Calculated properties

Crystal & Symmetry & System & Theory & Remark & Result & observed \\
\hline
Ga$_{3}$AlN$_{4}$ & Pm & -3% (001) biaxial strain, out-of-plane dimension fixed & RPBE & - & average electron effective mass 0.24 m_e & - \\
YSc$_{5}$N$_{6}$ & Pmmm & +1.6% (001) biaxial strain & r²SCAN & - & cell parameter a 3.284 angstrom; length of lattice vector b 4.664 angstrom; unit-cell parameter c 9.654 angstrom; theoretical density 4.466 g/cm³; average nearest-neighbor distance 2.277 angstrom; shortest Y–neighbor distance in the first coordination shell 2.332 angstrom & - \\
MgRhGe$_{3}$ & I4mm & - & GGA-PBEsol & - & theoretical density 6.342 g/cm³; average nearest-neighbor distance 2.560 angstrom; cell parameter a 3.995 angstrom; unit-cell parameter c 11.32 angstrom; average nearest-neighbor distance at the 17-coordinate Mg site 3.324 angstrom & - \\
TaMo$_{4}$ & Fmmm & - & PET-OMat-S (machine-learned potential) & - & volume 16.2 A^3/atom & - \\
IrPt$_{2}$NiSi$_{4}$ & Pm & - & PET-OMat-S (machine-learned potential) & - & bulk modulus 184 GPa & - \\
YSc2InN4 & I-4m2 & - & GGA-PBEsol & - & hole effective mass (harmonic mean over directions) 0.382 m_e & - \\
Li2TaPO6 & R-3 & - & GGA-PBE & - & theoretical direct band gap 3.855 eV & - \\
CuNb$_{2}$MoCo$_{8}$ & P-4m2 & - & rev-vdW-DF2 & - & DOS within ~0.4 eV of E$_{F}$ 1.532 states/eV per atom; spin polarisation near the Fermi level -23.17 %; max. atomic spin moment m$_{s}$ 0.752 μB & - \\
LaEuO3 & P3m1 & - & MACE-MPA-0 (machine-learned potential) & - & bulk modulus 102 GPa & - \\
SnSiO$_{4}$ & F-43m & - & GW (G0W0 from PBE) & - & theoretical direct band gap 5.693 eV & - \\
TaRhCo$_{2}$ & P4/mmm & - & GGA-PBEsol & - & lowest optical-branch frequency at the BZ center (negative for an imaginary mode) 139.5 cm⁻¹ & - \\
Ni$_{2}$AlGe & Fm-3m & at the lattice parameters of Ni$_{2}$MnGe & GGA-PBE & - & net magnetization 0.00 μB per atom & - \\
alpha-HgS & - & -2.25% (10-10) biaxial strain & PBEsol+D3(BJ) & - & volume 19.6 A^3/atom & unstrained HgS (P3221): volume = 23.55 Å³/atom (diffraction) \\
CdNiSi2O6 & C2/c & - & HSEsol & - & theoretical band gap 4.08 eV & - \\
4H-SiC & P6$_{3}$mc & -1.6% uniaxial deformation along [0001] & HSE06 & - & theoretical band gap 3.27 eV & unstrained SiC (4H, P63mc): band gap = 3.23 eV (300 K) \\
hcp Y & P6$_{3}$/mmc & pressure: 8 GPa & RPBE & - & DOS within ~0.2 eV of E$_{F}$ 1.813 states/eV per atom; avg. Fermi velocity v$_{F}$ 2.686 10⁵ m/s; ħω_p (directional average) 4.678 eV; ab-plane unscreened plasma frequency 3.982 eV; ω$_{p}$ ∥ c 5.826 eV; direction-averaged ρλ 8.543 10⁻¹⁶ Ω m² & - \\
HfZrO$_{4}$ & Pc & +0.5% uniaxial deformation along [100] & GGA-PBE & - & longest Zr–neighbour distance in the first coordination sphere 2.295 angstrom; avg. transverse strain ε$_{T}$ -0.135 % & - \\
PbSe & - & sheet, +1.2% biaxial strain in its plane & GGA-PBE & - & valence band maximum below the vacuum level 4.48 eV & - \\
Ti$_{4}$AlC$_{2}$As & P-6m2 & +1% uniaxial deformation along [1-100] & r²SCAN & - & cell parameter a 3.145 angstrom; unit-cell parameter c 12.86 angstrom; theoretical density 4.819 g/cm³; average nearest-neighbor distance 2.287 angstrom; shortest Ti–neighbor distance in the first coordination shell 2.128 angstrom; longest Ti–neighbour distance in the first coordination sphere 2.157 angstrom & - \\
SbAlNP & P3m1 & on the lattice of GaAlNP & GGA-PBEsol & - & lowest optical-branch frequency at the BZ center (negative for an imaginary mode) 80.69 cm⁻¹ & - \\
SnF2Br2 & Cmmm & -2.4% biaxial strain in the (010) plane & rVV10 & without LO-TO splitting & top zone-centre optical mode 489 cm⁻¹ & - \\
Ag$_{2}$PtF$_{6}$ & P-3m1 & - & RPBE & - & theoretical direct band gap 2.158 eV & - \\
TiNbCrN3 & P-3m1 & P-3m1 order with 33% unlike pairs & GGA-PBEsol & - & theoretical density 6.916 g/cm³; average nearest-neighbor distance 2.087 angstrom; cell parameter a 3.011 angstrom; unit-cell parameter c 14.36 angstrom & - \\
InGaAs$_{2}$ & C2 & P-4m2 site ordering & GGA-PBE & - & cell parameter a 13.41 angstrom; length of lattice vector b 5.947 angstrom; unit-cell parameter c 8.467 angstrom; theoretical density 5.214 g/cm³; average nearest-neighbor distance 2.554 angstrom & - \\